Computed values

formula; space group; case; functional; remark; result; experiment
In5N2Sb3; #160; -; PET-OMat-S (machine-learned potential); -; lowest zone-center optical phonon frequency (negative if imaginary) 20.94 cm^-1; -
CsZnBr3; #194; -; PBE; -; calculated electronic band gap 3.3 eV; -
BaSb2; P21/m; +1.5% uniaxial strain along [010]; PET-MAD-S 1.6 (machine-learned potential); -; atomic volume 36 Å3/atom; -
ε-Ti2N; -; ε_[100] = +3%, uniaxial; LDA; -; calculated electronic band gap 0.0 eV; -
PbTiO3; Amm2; -; PBE; -; atomic volume 13 Å3/atom; PbTiO3 (P4mm): volume 12.67 Å³/atom (158 K, diffraction)
CaSb2Co2O7; #5; -; r²SCAN; -; maximum site-projected spin moment 2.850 Bohr magnetons; -
LiCl; P63mc; +1.6% uniaxial strain along [0001]; RPBE; -; "total energy per atom referenced to zero strain 0.450 meV/atom; applied uniaxial stress (σ > 0 for tension) 0.395 GPa"; -
Sr2TiPbO6; P4/mmm; -; SevenNet-0 (machine-learned potential); -; atomic volume 14 Å3/atom; -
MnFeGaAs; #4; (010) in-plane biaxial strain of +2.25%; LDA; -; atomic volume 13 Å3/atom; -
NbMoSe2Te2; #10; -; LDA; doubtful: it relaxed to a cell whose proportions differ from the given one's by over 8%; D(E) averaged from about 0.2 eV below to about 0.2 eV above E_F 0.530 states/eV per atom; -
Gd2AuSn4; P-4m2; +1.2% uniaxial strain along [100]; PBEsol; -; "D(E) averaged from about 0.2 eV below to about 0.2 eV above E_F 0.526 states/eV per atom; spin polarization ratio near the Fermi energy -20.93 %; maximum site-projected spin moment 6.794 Bohr magnetons; total energy per atom referenced to zero strain 0.574 meV/atom; applied uniaxial stress (σ > 0 for tension) 0.646 GPa"; -
KBiHf2O6; #123; -; PBE; -; atomic volume 14 Å3/atom; -
PbCdS2; #156; -; GLLB-SC; -; direction-averaged hole mass m_h (harmonic mean) 0.852 m_0; -
KLaHf2O6; #121; ε_[001] = +1.5%, uniaxial; MACE-MPA-0+D3(BJ) (machine-learned potential); -; "total energy per atom referenced to zero strain 2.388 meV/atom; applied uniaxial stress (σ > 0 for tension) 3.688 GPa"; -
ordered Sn0.125Ge0.75Si0.125; #160; -; PBEsol; -; atomic volume 24 Å3/atom; -
Cu3TaSe2S2; #35; -; PBEsol; doubtful: it includes the strain energy of another functional's geometry; enthalpy of formation -0.6 eV per atom; -
ordered In0.5Ga0.5Sb; #156; (10-10) in-plane biaxial strain of -1%; PBEsol; -; "c-axis length 7.278 Å; D_calc 5.702 g/cc; average nearest-neighbor distance 2.683 Å; minimum first-shell distance around Ga 2.641 Å; longest Ga–neighbour distance in the first coordination sphere 2.700 Å; lattice strain Δd/d_0 of the (10-10) planes 0.693 %"; -
CdBi2O6; #136; in the ZnBi2O6 lattice; PBE; doubtful; D(E) averaged from about 0.4 eV below to about 0.4 eV above E_F 0.115 states/eV per atom; -
In4AlSb2As3; #5; -; PET-MAD-S 1.6 (machine-learned potential); -; atomic volume 30 Å3/atom; -
In2Ga2P2SbAs; #8; -; r²SCAN; -; atomic volume 26 Å3/atom; -
cubic SrHfO3; Pm-3m; -; WC; -; calculated electronic band gap 3.7 eV; band gap 6.1 eV (cubic perovskite)
zincblende CuBr; -; +1.6% axial strain along [110] at fixed cross-section; BLYP; -; calculated electronic band gap 0.7 eV; unstrained CuBr (zinc blende, F-43m): band gap 2.91 eV (300 K)
MnFeCo2; #123; -; PET-OMat-S (machine-learned potential); -; lowest zone-center optical phonon frequency (negative if imaginary) 162.6 cm^-1; -
ordered MnSe0.5Te0.5; #115; -; PBE; not the ground state; atomic volume 29 Å3/atom; -
pyrite-type SnO2; Pa-3; +2% biaxial strain in the (111) plane, other dimensions held; PBE; -; "average nearest-neighbor distance 2.130 Å; minimum first-shell distance around O 2.123 Å; longest O–neighbour distance in the first coordination sphere 2.155 Å"; -
trigonal GeSb4Te7; -; (0001) in-plane biaxial strain of +2%; rev-vdW-DF2; doubtful: the gap is so narrow that the bands may be crossed or inverted; calculated electronic band gap 0.1 eV; GeSb4Te7 (amorphous): optical gap 0.5 eV (film, optical transmission)
DyNbS4; I-4m2; -; PBEsol; -; "D(E) averaged from about 0.2 eV below to about 0.2 eV above E_F 1.715 states/eV per atom; spin polarization ratio near the Fermi energy -94.90 %; maximum site-projected spin moment 4.786 Bohr magnetons"; -
CaGeCS; Pmm2; -; rev-vdW-DF2; -; calculated electronic band gap 0.2 eV; -
Sn3CdO4; #12; -; PBE; -; direction-averaged hole mass m_h (harmonic mean) 1.300 m_0; -
Ag2Se; #139; -; PBEsol; -; "D_calc 7.845 g/cc; average nearest-neighbor distance 2.726 Å; cell length a 4.479 Å; c-axis length 6.220 Å; Se-site bond length averaged over the 8 nearest neighbours 2.726 Å"; Ag2Se (α, orthorhombic, P212121): density 8.25 g/cm³ (pycnometric)
Pd2Si; P-62m; at 7.5 GPa; PBE; -; calculated electronic band gap 0.0 eV; Pd2Si (P-62m) at ambient pressure: band gap 0 eV (a metal, no gap)
WTe2; -; two-dimensional crystal; MACE-MPA-0 (machine-learned potential); -; mean in-plane stiffness (2D Young's modulus) 98.33 N/m; -